Simulation summary

When zinc-blende CoO in F-43m is calculated with r2SCAN+U, the largest atomic magnetic moment is 2.44 μB, the saturation magnetisation μ_0M_s is 0.00 T and the magnetic energy difference ΔE = E_other − EFM (lowest-energy other order) is -72 meV per magnetic atom. When CoO (rock salt, Fm-3m) is measured, the ordered moment is 3.7 μB (for Co).

We ran r2SCAN meta-GGA on OsNa2F7 in P1 (remark: the magnetic order is undecided) and found that its largest atomic magnetic moment is 1.41 μB, its saturation magnetisation μ_0M_s is 0.00 T and its magnetic energy difference ΔE = E_other − EFM (lowest-energy other order) is -1 meV per magnetic atom.

We ran r2SCAN+U on NiTeO3 in R-3 and found that its largest atomic magnetic moment is 1.70 μB, its saturation magnetisation μ_0M_s is 0.00 T and its magnetic energy difference ΔE = E_other − EFM (lowest-energy other order) is -9 meV per magnetic atom. Experiment gives NiTeO3 (Pnma) an ordered moment of 1.88 μB (for Ni, along b, 2.5 K, neutron powder diffraction).

We ran r2SCAN+U on MnHfO3 in R3c and found that its largest atomic magnetic moment is 4.17 μB, its saturation magnetisation μ_0M_s is 0.00 T and its magnetic energy difference ΔE = E_other − EFM (lowest-energy other order) is -24 meV per magnetic atom.

We ran r2SCAN meta-GGA on BeCo2B in P-6m2 and found that its largest atomic magnetic moment is 0.95 μB, its saturation magnetisation μ_0M_s is 0.56 T, its spin polarization ratio at the Fermi energy (absolute value) is 7 % and its magnetic energy difference ΔE = E_other − EFM (lowest-energy other order) is 14 meV per magnetic atom.

We ran r2SCAN meta-GGA on GaRu3Mn3Ge in P-6m2 and found that its largest atomic magnetic moment is 3.64 μB, its saturation magnetisation μ_0M_s is 0.00 T, its spin polarization ratio at the Fermi energy (absolute value) is 0.00 % and its magnetic energy difference ΔE = E_other − EFM (lowest-energy other order) is -129.3 meV per magnetic atom.

We ran r2SCAN meta-GGA on RbNdTa2O6 in P1 (remark: 4f moments left out; the magnetic order is undecided) and found that its largest atomic magnetic moment is 0.08 μB, its saturation magnetisation μ_0M_s is 0.01 T and its spin polarization ratio at the Fermi energy (absolute value) is 5 %.

When Ti2Co3YN4 in C2/m is calculated with r2SCAN meta-GGA (remark: the magnetic order is undecided), the largest atomic magnetic moment is 2.12 μB, the saturation magnetisation μ_0M_s is 0.52 T, the spin polarization ratio at the Fermi energy (absolute value) is 46 % and the magnetic energy difference ΔE = E_other − EFM (lowest-energy other order) is 0.0 meV per magnetic atom.

We ran r2SCAN meta-GGA on CrMg2O4 in Pbcm and found that its largest atomic magnetic moment is 1.35 μB and its saturation magnetisation μ_0M_s is 0.00 T.

We ran r2SCAN meta-GGA on La4NiTi2N7 in I4mm (remark: the magnetic order is undecided) and found that its largest atomic magnetic moment is 0.69 μB and its saturation magnetisation μ_0M_s is 0.00 T.

When CrTaCa2C2N2 in P63/mmc is calculated with r2SCAN meta-GGA, the largest atomic magnetic moment is 1.13 μB, the saturation magnetisation μ_0M_s is 0.00 T, the spin polarization ratio at the Fermi energy (absolute value) is 0.00 % and the magnetic energy difference ΔE = E_other − EFM (lowest-energy other order) is -97 meV per magnetic atom.

We ran r2SCAN meta-GGA on Y2HfSi in Pbcm (remark: the magnetic order is undecided) and found that its largest atomic magnetic moment is 0.40 μB, its saturation magnetisation μ_0M_s is 0.00 T, its spin polarization ratio at the Fermi energy (absolute value) is 0.00 % and its magnetic energy difference ΔE = E_other − EFM (lowest-energy other order) is -1 meV per magnetic atom.